Computed values

When YIn2N3 (Immm) (-0.8% biaxial strain in the (001) plane) is calculated with PBE, the lattice constant a is 3.349 angstrom, the cell parameter along the b axis is 4.809 angstrom, the lattice parameter c is 9.981 angstrom, the crystal density is 7.448 g/cm^3, the ⟨dNN⟩ is 2.341 angstrom and the shortest center-to-vertex distance in the N coordination polyhedron is 2.321 angstrom.
When rhombohedral MgNiO2 (magnesium nickel oxide) (R-3m, no. 166) is calculated with PBEsol (remark: without LO-TO splitting), the top zone-centre optical mode is 534 cm-1.
We ran LDA on cubic Ca2FeI6 (calcium iron iodide) (Fm-3m, no. 225) and found that its average volume per atom is 30.6 Å³ per atom.
We ran GFN1-xTB (tight binding) on Mo4Se7Te (Pm) (+1.5% biaxial strain in the (001) plane) (remark: doubtful: it relaxed to a cell whose proportions differ from the given one's by over 8%) and found that its direction-averaged hole mass mh (harmonic mean) is 1.201 mₑ, its elastic strain energy is 3.993 meV per atom and its average in-plane stress (σxx + σyy)/2 (tensile > 0) is 2.059 GPa.
We ran RPBE on orthorhombic intermetallic Ni3Cu3Sn2 (Amm2, no. 38) and found that its theoretical E_gap is 0.00 eV.
When YAuH2O4 (Pm) is calculated with SevenNet-0 (machine-learned potential), the average volume per atom is 11.3 Å³ per atom.
In the lab, unstrained SiO2 (Fd-3m) shows a volume of 15.04 Å³/atom (diffraction). We ran PBE on SiO2 (Fd-3m) (-2% biaxial strain in the (110) plane) and found that its average volume per atom is 16.9 Å³ per atom.
When trigonal ordered WS0.75SeTe0.25 (P3m1, no. 156) (under 1.5 GPa) is calculated with r2SCAN, the theoretical E_gap is 0.59 eV.
When orthorhombic ordered W0.75Mo0.25O3 (Pmm2, no. 25) is calculated with PBEsol, the theoretical E_gap is 0.32 eV.
When NaInSe2 (R-3m) (+1.2% uniaxial strain along [1-100]) is calculated with HSE06@PBE, the theoretical Eg (direct) is 2.019 eV.
When monoclinic ordered In0.25Al0.75N (Cm, no. 8) (ε_[010] = +3%, uniaxial) is calculated with r2SCAN, the average volume per atom is 11.8 Å³ per atom.
When CdGeP2 (chalcopyrite, I-42d) is measured, the density is 4.48 g/cm³. We ran PBE+D3(BJ) on rhombohedral cadmium germanium phosphide (CdGeP2) (R3m, no. 160) and found that its crystal density is 4.497 g/cm^3, its ⟨dNN⟩ is 2.362 angstrom, its lattice constant a is 4.008 angstrom, its lattice parameter c is 19.67 angstrom and its average of the 3 shortest interatomic distances from the Cd site is 2.463 angstrom.
We ran PBEsol on monoclinic ordered In0.5GaAl0.5S3 (Cm, no. 8) and found that its CBM effective mass is 0.17 mₑ.
When trigonal ordered Mo0.75W0.25S1.25Se0.75 (P3m1, no. 156) is calculated with PBE+D3(BJ), the lattice constant a is 3.196 angstrom, the lattice parameter c is 24.65 angstrom, the crystal density is 6.619 g/cm^3, the ⟨dNN⟩ is 2.434 angstrom, the shortest center-to-vertex distance in the Mo coordination polyhedron is 2.400 angstrom and the maximum first-shell bond length around molybdenum is 2.522 angstrom.
When monoclinic intermetallic Cu7In3 (C2, no. 5) (ε_[010] = -1%, uniaxial) is calculated with PBE, the density of electronic states g(E) within roughly 0.2 eV on either side of the Fermi level is 0.265 states/eV per atom and the elastic strain energy is 0.652 meV per atom.
In the lab, Al3Ni2 (P-3m1) shows a formation enthalpy of -282.6 kJ/mol, or -0.5858 eV/atom (δ). We ran r2SCAN on δ-Al3Ni2 (remark: doubtful: it includes the strain energy of another functional's geometry) and found that its formation energy is -0.65 eV per atom.
When Ba2ScTaS6 (R-3) is calculated with PBE, the theoretical Eg (direct) is 0.784 eV.
When NiCu3 (Cmmm) (at 4.5 GPa) is calculated with PBEsol, the average volume per atom is 10.9 Å³ per atom.
When cubic Y3TlZnP4 (yttrium thallium zinc phosphide) (P-43m, no. 215) is calculated with PET-OMAD-S (machine-learned potential), the K0 is 43 GPa.
We ran r2SCAN on monoclinic intermetallic TaW3Mo3 (Cm, no. 8) (remark: doubtful: it includes the strain energy of another functional's geometry) and found that its formation energy is -0.05 eV per atom.
When MoFeB (Fmmm) (+1% biaxial strain in the (001) plane) is calculated with SevenNet-0 (machine-learned potential), the elastic strain energy is 1.917 meV per atom and the average in-plane stress (σxx + σyy)/2 (tensile > 0) is 2.833 GPa.
We ran PBEsol on orthorhombic silver aluminate (+2.4% biaxial strain parallel to (010)) (remark: doubtful) and found that its mean high-frequency relative permittivity is 4.488 and its static refractive index n(0) averaged over directions is 2.119.
When Ba2HfZrO6 (Fm-3m) is calculated with r2SCAN, the direction-averaged hole mass mh (harmonic mean) is 1.201 mₑ.
We ran r2SCAN on rhombohedral FeVO3 (iron vanadium oxide) (R3c, no. 161) (+3% biaxial strain parallel to (0001)) and found that its average volume per atom is 10.3 Å³ per atom.